Simulation summary

| Compound | Symmetry | System | Theory | Remark | Volume per atom [A^3/atom] | measured |
|---|---|---|---|---|---|---|
| Y₃InGaN₅ | R3m, #160 | - | r²SCAN+rVV10 | - | 13 | - |
| Ti₄VCrC₄ | C2/m, #12 | -1.2% biaxial strain parallel to (001) | GFN1-xTB (tight binding) | - | 10 | - |
| La₂ScBiO₆ | R3, #146 | - | PBEsol | - | 15 | - |
| HfTiO₄ | Pmn2₁, #31 | - | MACE-MPA-0 (machine-learned potential) | - | 19 | - |
| K2NiAs2 | Cmcm | -1.2% biaxial strain in the (100) plane | PET-OMat-S+D3(BJ) (machine-learned potential) | - | 25 | unstrained K2NiAs2 (Cmcm): volume = 26.32 Å³/atom (diffraction) |
| zinc-blende InP | F-43m | - | r²SCAN+D3(BJ) | - | 25 | volume = 25.41 Å³/atom (diffraction) |
| hexagonal CdSe | - | wurtzite-type initial configuration | LDA | - | 27 | volume = 28.05 Å³/atom (diffraction) |
| NaZn2 | P6/mmm | at 4 GPa | SevenNet-0 (machine-learned potential) | - | 18 | - |
| Ba3ZrTi2O9 | Pmm2 | at 10 GPa | rigid-ion Morse (force field) | doubtful | 13 | - |
| ZrTiVSi₃ | Amm2, #38 | - | AM05 | - | 15 | - |
| ScAu2 | I4/mmm | - | revPBE | - | 19 | - |
| SbTaF₈ | P2/m, #10 | - | SevenNet-0+D3(BJ) (machine-learned potential) | - | 15 | - |
| CaSrTi₂O₆ | P4/mmm, #123 | - | MACE-MPA-0+D3(BJ) (machine-learned potential) | - | 12 | - |
| fluorite-type PtAl₂ | - | - | EAM (force field) | - | 17 | volume = 17.20 Å³/atom (diffraction) |
| RuCuAl₂ | Cmme, #67 | uniaxial strain ε = +2.4% along [100] | PBEsol | - | 13 | - |
| TaNbW2 | C2/c | - | PBE | - | 17 | - |